Simulation summary

crystal, space group, experiment, functional, result
ordered ZrI1.5Cl0.5, "P21/m, monoclinic", -, DFT-HSE06, theoretical smallest direct gap 0.58 eV
Pt4AlSi, P4/nmm, -, "phonons alone in r²SCAN, at 300 K", "electron λ_mfp (300 K, r2SCAN) 64.7 nm"
SnPtY, "I41md, tetragonal", -, DFT-r2SCAN, atomic volume 23.7 Å3/atom
CrBr2, I41/a, -, a study of an altermagnet's splitting in HSE06 (with r²SCAN+U+rVV10's k-mesh correction), average altermagnetic splitting ⟨ΔE⟩ from HSE06 0.050 eV
FeKO2, "R32, rhombohedral", FeKO2 (Pbca): ordered moment 3.91 μB (for Fe), r²SCAN+U, highest magnetic moment on any atom 3.66 μB; magnetization 0.00 T; energy of the lowest non-ferromagnetic order relative to the ferromagnetic state -339 meV per magnetic atom
LiMnWCl6, P312, -, r²SCAN with spin-orbit coupling in second variation, orbital magnetic moment of the most magnetic atom (r2SCAN) 0.000 μB
VTiLiO4, "Pmn21, orthorhombic", -, r²SCAN+U, net magnetization 0.00 μB per atom
Ir6Mn6Nb, "Cmmm, orthorhombic", -, DFT-r2SCAN, formation energy per atom -0.46 eV/atom